Calculated properties

| Crystal | Space group | Case | Method | Result | experimental value |
|---|---|---|---|---|---|
| PtGe2 | Pnnm | neutral Pt interstitial, 24-atom cell, Pt-rich | PET-OMAD-S (machine-learned potential) | formation energy E_f 0.85 eV | - |
| SiO2 | C2221 | - | PBE0@PBE | computed min. direct gap 8.294 eV | SiO2 (P42/mnm): optical gap 8.75 eV (single crystal, 290 K, optical absorption threshold) |